Simulation summary

Crystal, Space group, System, experimental value, Functional, Remark, Result
Li₃Au, Fm3̄m, -, -, revPBE+D3(BJ), -, density of states within about 0.2 eV of the Fermi level 0.310 states/eV per atom; mean Fermi velocity 7.502 10⁵ m/s; shear modulus (Hill average) 13.61 GPa; Young's modulus (Hill average) 37.24 GPa; elastic constant C11 50.08 GPa; elastic constant C12 45.56 GPa
Zn₄SSe₃, Cm, -, -, DFT (LDA), -, formation energy -0.72 eV/atom
SrInGe, Pnma, on the lattice of SrInSn, -, PBE+D3(BJ), -, density of states within about 0.4 eV of the Fermi level 0.388 states/eV per atom
cubic ZrN, -, -2.4% uniaxial strain along [001], unstrained ZrN (Fm-3m): volume 11.99 Å³/atom (diffraction), optB86b-vdW, -, volume 11.8 Å³/atom
BiSbTe₃, -, "2D form, +3% biaxial strain in its plane", -, WC, -, computed band gap 0.55 eV
InAlPSb, Pmm2, -, -, DFT-PBEsol, doubtful: the gap is so narrow that the bands may be crossed or inverted, computed smallest direct gap 0.118 eV
diamond (C), -, -2% uniaxial strain along [001], -, vdW-DF-cx, -, lowest optical phonon at the zone centre (negative if imaginary) 1324 cm⁻¹
CuGeAl₂S₅, P3m1, -, -, rev-vdW-DF2, -, formation energy -0.76 eV/atom
Al₄Zr₃C₆, R3̄m, -, -, DFT-PBE, -, computed band gap 0.00 eV
hexagonal Laves phase YOs₂, -, -3% biaxial strain in the (0001) plane, -, PET-OMAD-S (machine-learned potential), -, volume 17.1 Å³/atom
Ba₄PbHf₅O₁₅, P4/mmm, -, -, MACE-MPA-0 (machine-learned potential), -, bulk modulus 163 GPa
TaNb₅As₂P₄, Imm2, -, -, SevenNet-l3i5 (machine-learned potential), -, bulk modulus 181 GPa
InAuO, P4̄2m, -, -, DFT-PBEsol, -, density 9.230 g/cm³; mean distance to the nearest neighbour 2.088 Å; lattice constant a 4.977 Å; lattice constant c 9.522 Å; mean distance from the Au site to its 2 nearest neighbours 2.028 Å
SrCaMn₂O₆, P4/mmm, -, -, DFT (r2SCAN), not the ground state; doubtful: it includes the strain energy of another functional's geometry, formation energy -2.57 eV/atom
YAlO₃, R3̄c, -, "YAlO3 (perovskite, Pnma): formation enthalpy -1813.4 kJ/mol (298 K)", DFT-PBE, -, formation energy -3.28 eV/atom
ScSbSe₂Te, -, "2D form, +2% biaxial strain in its plane", -, TPSS, doubtful, electron affinity 4.33 eV
CoPtPd₂Si₄, Pm, -, -, PET-OMat-S (machine-learned potential), -, formation energy -0.56 eV/atom
PtBi₂, P31m, +2.4% biaxial strain in the (0001) plane, -, PET-MAD-S 1.6 (machine-learned potential), -, "energy relative to the unstrained cell 4.952 meV/atom; mean in-plane stress, positive in tension 1.004 GPa"
In₃PAsSb, Imm2, -, -, DFT (LDA), -, density 5.586 g/cm³; mean distance to the nearest neighbour 2.612 Å; lattice constant a 4.317 Å; lattice constant b 4.317 Å; lattice constant c 18.25 Å; mean distance from the In site to its 4 nearest neighbours 2.643 Å
ZrMoCN, P3m1, -, -, SevenNet-l3i5 (machine-learned potential), -, volume 11.9 Å³/atom
Bi₂Sb₂SeTe₅, Cm, +3% uniaxial strain along [010], -, PBE+D3(BJ), -, volume 31.9 Å³/atom
Sr2PdO3, Immm, -, volume 15.10 Å³/atom (diffraction), DFT (r2SCAN), -, volume 15.2 Å³/atom
Sr₂ZrTiO₆, P4/mmm, -, -, PBE0, -, computed band gap 4.52 eV
Sn₃Ge, P3m1, -, -, vdW-DF, -, volume 35.9 Å³/atom
Hf2Nb2CrN5, I4/mmm, -, -, DFT-PBE, -, density of states within about 0.2 eV of the Fermi level 0.440 states/eV per atom; spin polarisation near the Fermi level 14.25 %; largest spin moment on one atom 2.181 μB
KBiO₃, R3̄c, -, -, PBE+D3(BJ), doubtful: it includes the strain energy of another functional's geometry, formation energy -1.17 eV/atom
TiNbCN, Cm, +0.75% biaxial strain in the (001) plane, -, DFT (r2SCAN), -, longest distance from Ti to its first shell of neighbours 2.219 Å; strain normal to the (001) plane -0.481 %
HfZr₃O₈, C222, -, -, PET-OMat-S (machine-learned potential), without LO-TO splitting, highest zone-center phonon 772 cm-1
Ga2AlAs3, P63mc, -, -, PBEsol+D3(BJ), -, hole mass (harmonic mean over directions) 0.158 m_e
MoP, P6₃/mmc, -, MoP (P-6m2): volume 14.35 Å³/atom (diffraction), DFT (r2SCAN), -, volume 14.4 Å³/atom
Hf2Ge, I4/mcm, -2% biaxial strain in the (001) plane, "unstrained Hf2Ge (I4/mcm): band gap 0 eV (metallic, no gap)", DFT-PBE, -, computed band gap 0.00 eV
CoNiAl, Cm, -2% biaxial strain in the (001) plane, -, PET-OMat-S (machine-learned potential), -, "energy relative to the unstrained cell 7.966 meV/atom; mean in-plane stress, positive in tension -5.692 GPa"